LDA run on TiGe (F-43m, No. 216), in the unit cell of PbGe finished: calculated Eg (direct) = 0.412 eV
PBEsol run on CaBi₂O₄ (Fd-3m, No. 227) finished: calculated Eg (direct) = 1.708 eV
GW (G₀W₀@LDA) run on Ga₂AlAs₃ (P3m1, No. 156) finished: calculated Eg (direct) = 1.207 eV
HSE06@PBE run on Bi₄O₃S₃ (C2, No. 5) finished: calculated Eg (direct) = 2.006 eV
LDA run on AlB₃N₃P (Pmm2, No. 25) finished: calculated Eg (direct) = 1.479 eV
PBEsol run on Sn2HfTiO6 (I4mm) finished: calculated Eg (direct) = 2.282 eV
PBE0@PBE run on GaBN₂ (Pmm2, No. 25), 1.5 GPa finished: calculated Eg (direct) = 4.522 eV
HSE06@PBE run on In₃AlO₆ (R3, No. 146) finished: calculated Eg (direct) = 3.156 eV
GLLB-SC run on CuGaPCl (I212121), -1% biaxial strain in the (001) plane finished: calculated Eg (direct) = 2.094 eV
GLLB-SC run on CdZnS₂ (P3m1, No. 156), +1% uniaxial deformation along [0001] finished: calculated Eg (direct) = 2.659 eV
HSE06@PBE run on ZrSnS₄ (P3m1, No. 156) finished: calculated Eg (direct) = 2.507 eV
r²SCAN0 run on InAlPSb (R3m, No. 160), in the unit cell of InGaPSb finished: calculated Eg (direct) = 1.523 eV
HSE06 run on Pb₈STe₇ (Pmmm, No. 47) finished: calculated Eg (direct) = 0.848 eV
HSE03 run on La₂ScAlO₆ (P4/mmm, No. 123), 10 GPa finished: calculated Eg (direct) = 4.215 eV
GW (G₀W₀@PBE) run on zinc selenide (P6₃mc, No. 186), in the unit cell of ZnS finished: calculated Eg (direct) = 2.970 eV [observed: unstrained ZnSe (wurtzite, P63mc): band gap = 2.8 eV]
LDA run on titanium disulfide, freestanding sheet, in the unit cell of TiSe₂ finished: calculated Eg (direct) = 0.415 eV
PBEsol run on zinc aluminate spinel finished: calculated Eg (direct) = 3.984 eV
PBE0@PBE run on hexagonal La2O3 (P-3m1), -1% biaxial strain in the (0001) plane (remark: doubtful: the step to a band edge, which was taken from another method's bands, may not hold here) finished: calculated Eg (direct) = 6.574 eV [observed: La2O3 (C-form, Ia-3): optical gap = 5.6 eV (film, onset of strong absorption, UV absorption edge)]
GW (G₀W₀@PBE) run on Li2BiNbO6 (R-3) finished: calculated Eg (direct) = 2.503 eV
GW (G₀W₀@PBEsol) run on AuBr (P42/ncm) finished: calculated Eg (direct) = 2.494 eV
PW91 run on SnGeSSe, freestanding sheet, uniaxial strain εxx = +2%, x ∥ shortest lattice vector finished: calculated Eg (direct) = 1.064 eV
HSE06 run on CdZn3S4 (P3m1) finished: calculated Eg (direct) = 2.841 eV [observed: Cd0.25Zn0.75S (alloy, P63mc): band gap = 3.2 eV (film, optical absorption)]
PBE+U run on yttrium scandate (Pm-3m, No. 221) finished: calculated Eg (direct) = 2.388 eV
r²SCANh run on TaVO₅ (P2₁/m, No. 11), 5 GPa finished: calculated Eg (direct) = 2.849 eV